Within MACE-MPA-0 (machine-learned potential), B2 MnNi ((001) biaxial strain, ε = -0.5%) is found to have a volume of 12.6 Å³ per atom. In experiments on unstrained MnNi (Pm-3m), the volume is 13.23 Å³/atom (diffraction).